Compound & Symmetry & System & Theory & Result & measured \\
\hline
K2SbNbO6 & Pm & - & PBEsol & unit-cell parameter a 3.981 Å; unit-cell parameter b 7.933 Å; lattice constant c 4.005 Å & - \\
AgCoY2Sb2 & R3m & substitutional Pt on the Ag site (Pt_Ag), Pt doping level: 25% & PBEsol & unit-cell parameter a 4.541 Å; lattice constant c 22.33 Å; mean dopant–neighbour distance over the 8 closest atoms 2.822 Å; relative change in mean atomic volume -0.405 % & - \\
VTi2CN2 & P-3m1 & substitutional Nb on the vanadium site (Nb_V), substitution level 1/4 & PBE & unit-cell parameter a 3.011 Å; lattice constant c 7.398 Å; mean dopant–neighbour distance over the 6 closest atoms 2.139 Å & - \\
γ-Ge2SiN4 & - & - & PBEsol & unit-cell parameter a 8.072 Å & - \\
Nb5C2N3 & P-6m2 & substitutional Ti on the Nb site (Ti_Nb) (next to 3 C and 3 N), Ti doping level: 20% & PBEsol & unit-cell parameter a 2.965 Å; lattice constant c 14.09 Å; mean dopant–neighbour distance over the 6 closest atoms 2.191 Å; relative change in mean atomic volume -1.594 % & - \\
Ga2InAsSb2 & P3m1 & substitutional Sn on the Sb site (Sn_Sb) (next to 1 Ga and 3 In), substitution level 1/8 & r2SCAN & unit-cell parameter a 4.302 Å; lattice constant c 10.78 Å; mean dopant–neighbour distance over the 4 closest atoms 2.718 Å; relative change in mean atomic volume -0.280 % & - \\
lithium zinc thiophosphate & I-4 & - & r2SCAN & unit-cell parameter a 5.760 Å; lattice constant c 8.971 Å & a = 5.738, c = 8.914 Å (diffraction) \\
PbCdLi2 & Fm-3m & substitutional Al on the Cd site (Al_Cd), substitution level 1/8 & r2SCAN & unit-cell parameter a 6.777 Å; mean dopant–neighbour distance over the 8 closest atoms 2.929 Å; relative change in mean atomic volume -0.790 % & - \\